Computed values

sodium zinc antimonide [P4/nmm], (001) plane strained biaxially by +2%; DFT-PBEsol; atomic volume 24.4 Å³ per atom; vs measured: unstrained NaZnSb (P4/nmm): volume 24.61 Å³/atom (diffraction)
WMoGe [P3m1]; DFT (r2SCAN); bulk resistivity × MFP, c direction 18.37 10⁻¹⁶ Ω m²
B2 ruthenium monosilicide; DFT-PBE; atomic volume 12.6 Å³ per atom
ScAuGe [P63mc], (0001) plane strained biaxially by +0.5%; DFT-PBE; atomic volume 19.1 Å³ per atom; vs measured: unstrained ScAuGe (P63mc): volume 18.34 Å³/atom (diffraction)
GaAlSb2 [C222]; MS2; atomic volume 22.7 Å³ per atom
L12 Ni3Ge, using the Ni3Si cell parameters; DFT-PBEsol (remark: doubtful: the average over energy may be far from the value at the Fermi level itself, and can even change the other way); average DOS within approximately ±0.2 eV of the Fermi level 0.545 states/eV per atom; average band velocity magnitude at EF 1.519 10⁵ m/s
body-centered cubic metallic lithium; DFT-PBE; average DOS within approximately ±0.4 eV of the Fermi level 0.491 states/eV per atom
lanthanum nickel borocarbide [I4/mmm]; DFT-PBEsol; formation energy per atom -0.47 eV/atom